PET-OMat-S (machine-learned potential) run on W2Mo3 (R-3m) finished: ΔHf = -0.01 eV atom⁻¹
SCAN+rVV10 run on cubic AlCuNiTi (F-43m), (001)-plane biaxial strain: +1% finished: volume per atom = 12.8 Å^3/atom
r2SCAN run on hexagonal Al3MnTiZr2 (P6mm) (remark: doubtful) finished: crystal density = 4.920 g/cc, ⟨dNN⟩ = 2.697 Å, cell parameter a = 5.250 Å, c = 5.177 Å, Zr–neighbour distance averaged over the 15 closest atoms = 3.119 Å
r2SCAN run on tetragonal Al2AuAgSe4 (I-4) finished: reciprocal of the direction-averaged inverse hole effective mass = 0.422 m₀, highest Gamma-point phonon wavenumber of the calculated cell = 354.3 cm-1
HISS run on tetragonal MgGa2Se4 (magnesium gallium selenide) (P-42m) finished: theoretical min. direct gap = 2.722 eV, G_VRH = 23.12 GPa, Young's modulus (Voigt–Reuss–Hill average) = 59.16 GPa, C11 = 70.14 GPa, C12 = 49.09 GPa, C13 = 28.47 GPa [experiment: MgGa2Se4 (defect chalcopyrite-like, tetragonal, I-4): band gap = 2.96 eV (powder, 300 K, UV-Vis-NIR diffuse reflectance)]
PBEsol run on tetragonal NiPt2Fe (P4/mmm), uniaxial [001] strain of -2.25%, laterally clamped finished: frequency of the lowest Γ-point optical mode (negative values denote imaginary frequencies) = 113.1 cm-1
rVV10 run on rhombohedral PtSnTiS6 (R3), (0001)-plane biaxial strain: +1.2% (remark: doubtful: the cells may differ in a second way, such as a distortion that only some of them made, so their differences needn't come from the stated change) finished: total energy per atom referenced to zero strain = 2.610 meV per atom
r2SCAN run on monoclinic NbBaSbO6 (Cm) finished: ε(0) = 13.0
PBEsol on HSE06 bands + spin-orbit coupling run on trigonal SnHfS4 (P-3m1) (remark: doubtful) finished: μp at room temperature (isotropic average) = 18.68 cm²/(V s), mobility of holes parallel to the basal plane at room temperature = 16.44 cm²/(V s), c-axis μp at room temperature = 23.16 cm²/(V s)
r²SCAN+D3(BJ) run on rhombohedral InS (indium monosulfide) (R3m), (0001)-plane biaxial strain: -2.4% finished: out-of-plane strain normal to (0001) = 1.739 %
DD-RSH-CAM run on Cu2ZnSiS4 (Pmn21) finished: theoretical min. direct gap = 3.302 eV [experiment: smallest direct gap = 3.32 eV (wurtz-stannite, 300 K)]
PBEsol run on Zr2TeS (Pmc21) finished: N(E) within ~0.4 eV of EF = 0.499 states/eV per atom, G_VRH = 44.86 GPa, Young's modulus (Voigt–Reuss–Hill average) = 115.3 GPa, highest Gamma-point phonon wavenumber of the calculated cell = 354.4 cm-1, Poisson's ratio νH in the Hill approximation = 0.285, longitudinal sound velocity vl (polycrystalline) = 4.766 km s⁻¹
PBEsol run on In3Ga3As4P2 (P3m1) finished: frequency of the lowest Γ-point optical mode (negative values denote imaginary frequencies) = 31.58 cm-1, Tr(κL)/3 at room temperature = 13.66 W/m-K, lattice thermal conductivity κ⊥ (normal to c) at room temperature = 15.70 W/m-K, isotropic average of the lattice thermal conductivity tensor at room temperature in the absence of isotopic disorder = 13.76 W/m-K
HSE06 run on Cr3W5 (Im-3m) finished: volume per atom = 14.2 Å^3/atom
PET-MAD-S 1.6 (machine-learned potential) run on monoclinic Sn2Cu2Ca (C2/m), in the SrCu2Sn2 lattice finished: frequency of the lowest Γ-point optical mode (negative values denote imaginary frequencies) = 75.30 cm-1
PET-OMAD-S (machine-learned potential) run on Cd2ZnSeTe2 (P3m1) (remark: without LO-TO splitting) finished: maximum zone-center phonon frequency (no LO-TO splitting) = 210 cm-1